Computed values

We ran PET-OMat-S (machine-learned potential) on GeSn3Si2N8 (No. 6) and found that its longitudinal speed of sound in a polycrystal is 6.549 km/s, its transverse speed of sound in a polycrystal is 3.229 km/s and its elastic Debye temperature is 447.2 K.
Experiment gives Mg2Ge (Fm-3m) a Debye temperature of 488 K. We ran PET-OMat-S (machine-learned potential) on antifluorite Mg2Ge (Fm-3m) and found that its longitudinal speed of sound in a polycrystal is 5.730 km/s, its transverse speed of sound in a polycrystal is 3.482 km/s and its elastic Debye temperature is 409.0 K.
When Cu3AgBr4 (No. 215) is calculated with GFN1-xTB (tight binding), the longitudinal speed of sound in a polycrystal is 3.480 km/s, the transverse speed of sound in a polycrystal is 1.355 km/s and the elastic Debye temperature is 154.2 K.
As measured, SnSe2 (1T, CdI2-type, P-3m1) has a Debye temperature of 180 K (powder, calorimetric, low-temperature heat capacity). We ran GGA-PBE on stannic selenide (No. 227) and found that its longitudinal speed of sound in a polycrystal is 3.205 km/s, its transverse speed of sound in a polycrystal is 1.870 km/s and its elastic Debye temperature is 202.9 K.
When SnSi2Ge3 (Cmc21) is calculated with GGA-PBE, the longitudinal speed of sound in a polycrystal is 5.249 km/s, the transverse speed of sound in a polycrystal is 3.174 km/s and the elastic Debye temperature is 361.1 K.
Experimentally, ScN (Fm-3m) has a Debye temperature of 721 K. When rock-salt scandium(III) nitride (No. 225) is calculated with MS2, the longitudinal speed of sound in a polycrystal is 10.29 km/s, the transverse speed of sound in a polycrystal is 6.411 km/s and the elastic Debye temperature is 933.2 K.
We ran GGA-PBEsol on ScGa2Al3N6 (Cm) and found that its longitudinal speed of sound in a polycrystal is 8.382 km/s, its transverse speed of sound in a polycrystal is 4.494 km/s and its elastic Debye temperature is 664.3 K.
When In6P4SbAs (No. 8) is calculated with PET-MAD-S 1.6+D3(BJ) (machine-learned potential), the longitudinal speed of sound in a polycrystal is 4.334 km/s, the transverse speed of sound in a polycrystal is 2.285 km/s and the elastic Debye temperature is 253.2 K.
We ran PBE+D3(BJ) on inverse perovskite Ca3PbO (remark: doubtful) and found that its longitudinal speed of sound in a polycrystal is 4.797 km/s, its transverse speed of sound in a polycrystal is 2.994 km/s and its elastic Debye temperature is 349.3 K.
When SnTe (Fm-3m) is measured, the longitudinal speed of sound is 3.23 km/s (298 K), the transverse speed of sound is 1838 m/s and the Debye temperature is 130 K (approximate). When β-stannous telluride is calculated with GGA-PBEsol, the longitudinal speed of sound in a polycrystal is 3.641 km/s, the transverse speed of sound in a polycrystal is 2.144 km/s and the elastic Debye temperature is 224.9 K.
Experimentally, Si (Fd-3m) has a longitudinal speed of sound of 8429 m/s, a transverse speed of sound of 5.34 km/s and a Debye temperature of 645 K (compiled low-temperature limit). We ran GGA-PBEsol on diamond cubic elemental silicon and found that its longitudinal speed of sound in a polycrystal is 8.696 km/s, its transverse speed of sound in a polycrystal is 5.139 km/s and its elastic Debye temperature is 623.2 K.
In experiments on AlAs (F-43m), the longitudinal speed of sound is 5.7 km/s (approximate, derived from GaAs/AlAs superlattice line frequencies with elastic model, along growth axis, Raman folded acoustic phonons). In experiments on AlAs (sphalerite, F-43m), the Debye temperature is 417 K. When rock-salt aluminium arsenide is calculated with GFN1-xTB (tight binding), the longitudinal speed of sound in a polycrystal is 5.136 km/s, the transverse speed of sound in a polycrystal is 2.518 km/s and the elastic Debye temperature is 330.5 K.